First-principles data

Formula; Space group; System; Method; Remark; Calculated energy band gap [eV]; observed
rhombohedral MnBi2Te4; R-3m; two-dimensional (2D) nanosheet, 2-layer; LDA; -; 0.24; MnBi2Te4 (R-3m): band gap = 0.06 eV (film, 2 layers, 7 eV laser ARPES)
GeBiSbTe4; Pm; sheet, 1 layer; HSE06@PBE; -; 0.71; bulk GeBiSbTe4 (trigonal, R-3m): band gap = 0.2 eV
monoclinic Sn4Ge2PbSi; Pm; -; r²SCAN; -; 0.00; -
monoclinic GdGaO3 (gadolinium orthogallate); C2/m; (001)-oriented surface, 5.8 Å slab; GGA-PBEsol; -; 1.86; -
tetragonal ordered Sr2AlTa0.5Nb0.5O6; I4/mmm; -; PBE0@PBE; -; 3.40; -
orthorhombic ordered Sn0.5Si0.25Ge0.25O2; Imm2; -; LDA; -; 1.94; -
orthorhombic Ga3As2Sb(010) surface; Imm2; 18.5 Å slab; GLLB-SC; -; 0.95; -
monoclinic NiNbO4(010) surface; P2/c; 10.9 Å slab; GGA-PBEsol; -; 0.00; -
rhombohedral Y2Ni2SiTe(11-20) surface; R3m; 8.6 Å slab; HSE; -; 0.41; -
orthorhombic ordered W0.5Mo0.5S2; Pmma; two-dimensional (2D) nanosheet, 1-layer; HSE06@PBE; -; 2.37; W0.5Mo0.5S2 (alloy, P63/mmc): optical gap = 1.87 eV (1 layer, reflectance contrast at room temperature)
ordered Zr0.5Ti0.5SnS4; -; two-dimensional (2D) nanosheet; HSE; -; 0.97; -
monoclinic MgPb3I8; P2/m; two-dimensional (2D) nanosheet, 2-layer; GLLB-SC; -; 4.09; -
hexagonal Cu2Bi2Al2S3Cl8; P6_3/m; -; GGA-PBE; -; 1.24; -
LiGaSSe; Pmn21; (100) surface, 7.8 Å film; HSE06@PBE; -; 3.12; -
CdCl2-type magnesium chloride; -; two-dimensional (2D) nanosheet, 2-layer; HSE06@PBE; -; 7.27; bulk MgCl2 (R-3m): band gap = 9.2 eV
orthorhombic ordered Mg0.2Zn0.8S(100) surface; Imm2; 7.6 Å slab; r²SCAN; -; 3.20; -
monoclinic AlNbO4; C2/m; (100) surface, 11.6 Å film; GGA-PBE; -; 3.31; -
trigonal Ti3SnSe8; P-3m1; -; PBE+D3(BJ); -; 0.00; -
A-type lutetium oxide(0001) surface; -; 5.7 Å slab; GGA-PBE; -; 3.36; bulk Lu2O3 (Ia-3): band gap = 5.79 eV (optical spectra)
HgZnS2; R3m; (11-20) surface, 7.9 Å film; HSE06@PBE; -; 2.34; -
Ge2BiSbTe5; Cm; -; r²SCAN; doubtful: the gap is so narrow that the bands may be crossed or inverted; 0.12; -
trigonal Ta6C2N(11-20) surface; P312; 8.1 Å slab; GGA-PBE; -; 0.00; -
orthorhombic CoPd; Pmmn; -; LDA; -; 0.00; Pd0.5Co0.5 (alloy): band gap = 0 eV (metallic, no gap)
rhombohedral BaPbS2; R-3m; -; HSE06@PBE; -; 2.47; -
InGaZnO4; Imma; -; PBE+U; -; 1.54; InGaZnO4 (R-3m): band gap = 3.5 eV (single crystal)
InAlO3; R3c; -; PBE+D3; -; 2.30; -
tetragonal GaPO4 (gallium phosphate); I-4; (100)-oriented surface, 4.9 Å slab; PBE0@PBE; -; 5.69; bulk GaPO4 (P3121): band gap = 7.1 eV
KLaTi2O6; I-42m; -; PBE0; -; 4.22; -
Pt4SeS7; P3m1; sheet, 3 layers; HSE03; -; 0.82; -
B2NP; R3m; (11-20) surface, 5.8 Å film; HSE03; doubtful: the cells may differ in a second way, such as a distortion that only some of them made, so their differences needn't come from the stated change; 1.80; -
orthorhombic BaPbTi2O6; Imm2; -; GGA-PBE; -; 2.52; -
low quartz (silica); -; -; PBE+D3; -; 6.02; band gap = 9.0 eV (quartz, approximate)